Computed values

According to r2SCAN+rVV10, a sheet of alpha-SnSe [Pnma] (2 layers) has an electron affinity (EA) of 3.5 eV. As measured, SnSe (orthorhombic (GeS-type, Pnma)) has an electron affinity of 4.03 eV ((100) face, photoemission plus optical absorption).
At the r2SCAN level, a (100)-oriented surface of Na₃BiO₄ [I-42m] (5.2 Å film) shows an electron affinity (EA) of 3.8 eV.
According to PBE, the (010) surface of Cd3HgZnTe5 [Cm] (4.5 Å film) has an electron affinity (EA) of 3.1 eV.
According to HSE06@PBE, a freestanding sheet of HgGeBr₅Cl (remark: doubtful) has an electron affinity (EA) of 5.1 eV.
At the PBE+D3(BJ) level, a (010)-oriented surface of Al₂GeSiO₇ [Cm] (11.8 Å film) shows an electron affinity (EA) of 4.2 eV.
At the r2SCAN+rVV10 level, a freestanding sheet of WSSe [P-3m1] (4 layers) shows an electron affinity (EA) of 4.4 eV.
At the LDA level, the (11-20) surface of SnGe4SeTe4 [R3m] (4.2 Å film) shows an electron affinity (EA) of 4.1 eV.
At the HSE06@PBE level, a freestanding sheet of SnPtS₂Se₂ [Pm] (1 layer) (remark: doubtful) shows an electron affinity (EA) of 4.3 eV.
At the PBEsol level, a (0001)-oriented surface of corundum-type In₂O₃ (4.8 Å film) shows an electron affinity (EA) of 4.4 eV. In the lab, In2O3 (Ia-3) shows an electron affinity of 4.5 eV.
According to LDA, a (001) thin film of FeS₂ (about 8 Å thick) has an electron affinity (EA) of 4.8 eV.
According to rSCAN, the (0001) surface of hexagonal-diamond Ge [P63/mmc] (10.0 Å film, hydrogen-capped) has an electron affinity (EA) of 4.2 eV.
According to PW91, a (100)-oriented surface of Ga₃As₂Sb [C2] (18.5 Å film) has an electron affinity (EA) of 3.9 eV.
According to HSE06@PBE, a (110)-oriented surface of AlAs (14.1 Å film) has an electron affinity (EA) of 4.3 eV. Experimentally, AlAs (zincblende, F-43m) has an electron affinity of 3.51 eV (298 K).
According to PBEsol, a (100)-oriented surface of R-Nb₂O₅ (19.4 Å film) has an electron affinity (EA) of 4.5 eV. In the lab, Nb2O5 (phase not stated) shows an electron affinity of 4.25 eV (from conduction band minimum versus vacuum).
According to HSE06, a (110)-oriented surface of chalcopyrite-type ZnGeP₂ (7.8 Å film) has an electron affinity (EA) of 4.4 eV. Experiment gives ZnGeP2 (I-42d) an electron affinity of 3.5 eV.
According to HSE06@PBE, a freestanding sheet of PAsO₄ [Pnma] (2 layers) has an electron affinity (EA) of 4.0 eV.
At the LAK level, a freestanding sheet of GeBi₂Se₄ [R3m] (1 layer) (remark: doubtful) shows an electron affinity (EA) of 5.5 eV.
According to LDA, the (11-20) surface of Ba2OS [P3m1] (6.9 Å film) has an electron affinity (EA) of 2.1 eV.
According to PBEsol, a (110)-oriented surface of ThSiO₄ [I4₁/amd] (12.6 Å film) has an electron affinity (EA) of 2.8 eV.
At the r2SCAN level, a (100)-oriented surface of MgCoO₂ [Pmn2₁] (8.2 Å film) (remark: not the ground state) shows an electron affinity (EA) of 3.1 eV.
At the PBE level, the (110) surface of Si3Ge2C3 [Fmm2] (9.5 Å film) shows an electron affinity (EA) of 4.7 eV.
At the optB88-vdW level, a sheet of PbSe shows an electron affinity (EA) of 3.3 eV.
According to PBEsol, a C_N center in a sheet of BN (6.25% C) has an electron affinity (EA) of 5.1 eV.
At the r2SCAN level, a (010)-oriented surface of Ga₃PAs₂ [Imm2] (18.0 Å film) shows an electron affinity (EA) of 4.0 eV.